DFT results

Calculations on triclinic NbS₃ ([100]–[010] shear strain: +3%) with HSE06+D3 yield a computed band gap of 1.18 eV. In experiments on unstrained NbS3 (P-1), the band gap is 1.0 eV (photoconduction edge). Calculations on the Fe-Co-Ni compound FeCoNi₅ in Imm2 with SevenNet-0 (machine-learned potential) yield a volume of 10.9 Å³ per atom. With r2SCAN, we obtain for the Rb-K-Cd-Bi compound Rb₂K₂CdBi₂ in R3̄m a formation energy of -0.49 eV per atom. With r²SCAN+D3(BJ), we obtain for Sn₄TeS₇ in P3m1 ((0001)-plane biaxial strain: +1.5%) a lattice constant a of 7.541 Å, a lattice constant c of 6.063 Å, a density of 4.598 g/cm³, a mean distance to the nearest neighbour of 2.615 Å, a shortest distance from Te to its first shell of neighbours of 2.864 Å and a longest distance from Te to its first shell of neighbours of 2.864 Å. With rVV10, we obtain for the Rh-Ni compound RhNi₄ in I4/mmm ((001)-plane biaxial strain: -2%) a volume of 11.7 Å³ per atom. With PBEsol+DMFT, we obtain for NaSrRhF6 in P312 a largest lasting moment of a d shell in the paramagnet of 0.014 μB and a largest instantaneous moment of a d shell of 0.780 μB. With HSE06+D3(BJ), we obtain for Ti4ZrSe10 in P-3m1 (remark: doubtful) a computed smallest direct gap of 0.739 eV. With HSE06, we obtain for InB3P3As in Cm a computed smallest direct gap of 0.891 eV. Calculations on YGeTaO₆ in P312 ((0001)-plane biaxial strain: -2%) with SevenNet-l3i5 (machine-learned potential) yield a volume of 12.3 Å³ per atom. With WC, we obtain for the Nb-Ta-Al compound Nb₂TaAl in P4/mmm an elastic Debye temperature of 345.2 K. With r²SCAN-L, we obtain for AlGa₂BP₃Sb in P3m1 (+1.5% biaxial (0001) strain at constant perpendicular cell length) a computed band gap of 0.00 eV. Calculations on HgO in P63mc with LDA yield a density of states within about 0.2 eV of the Fermi level of 0.089 states/eV per atom.